Calculated properties

We ran r2SCAN+D4 on Ga$_4$CN$_2$O in I$\bar{4}$2m and found that its computed smallest direct gap is 2.143 eV. We ran PBEsol on ordered Ba$_{0.5}$Ca$_{0.5}$Se in P6$_3$/mmc (constrained to the BaCaS$_2$ lattice) and found that its computed smallest direct gap is 2.133 eV. We ran HSE06 on the scandium yttrium gallium nitride Sc$_2$YGaN$_4$ in C2/m and found that its computed smallest direct gap is 2.196 eV, its hole effective mass m$_h$* harmonically averaged over directions is 0.459 mₑ, its isotropic shear modulus μ (Hill approximation) is 119.7 GPa, its VRH-averaged elastic modulus E is 298.8 GPa, its Voigt-Reuss-Hill Poisson ratio ν$_{VRH}$ is 0.248 and its v$_L$ (polycrystal) is 8.142 km s⁻¹. When ordered BaS$_{0.25}$Se$_{0.75}$ in Cmmm (+2.4% biaxial strain parallel to (100)) is calculated with r2SCAN, the computed smallest direct gap is 2.393 eV. When InAlPSb in R3m is calculated with MN12-SX (remark: doubtful), the computed smallest direct gap is 0.223 eV. We ran r2SCAN on CuPt-ordered Ga$_{0.5}$Al$_{0.5}$As and found that its computed smallest direct gap is 1.327 eV. We ran PBEsol0+SOC on the calcium cadmium oxide CaCdO$_2$ in P3$_1$21 and found that its computed smallest direct gap is 3.694 eV, its isotropic shear modulus μ (Hill approximation) is 23.34 GPa, its VRH-averaged elastic modulus E is 65.01 GPa, its elastic stiffness coefficient c$_{11}$ is 149.8 GPa, its elastic stiffness coefficient c$_{12}$ is 107.4 GPa and its elastic stiffness coefficient c$_{13}$ is 67.15 GPa. In experiments on Cd0.5Ca0.5O (alloy, Fm-3m), the optical gap is 2.83 eV. When MgCdPb2P4 in I-4 is calculated with HSE06, the computed smallest direct gap is 0.623 eV. We ran evGW0@PBEsol on In2O3 in Pbcn (+1.5% uniaxial strain along [010], other dimensions held) and found that its computed smallest direct gap is 1.749 eV. In the lab, unstrained In2O3 (Ia-3) shows a band gap of 2.6 eV. When the magnesium mercury zinc selenide MgHg$_2$Zn$_3$Se$_6$ in P3m1 is calculated with r2SCAN+D3(BJ)-ATM, the computed smallest direct gap is 0.680 eV. We ran HSE06 on Cd5S2Se3 in Imm2 and found that its computed smallest direct gap is 1.657 eV. When the barium lanthanum tantalum oxide Ba$_2$LaTaO$_6$ in R$\bar{3}$ (-1% biaxial strain parallel to (0001)) is calculated with r2SCAN+D3(BJ)-ATM, the computed smallest direct gap is 4.340 eV.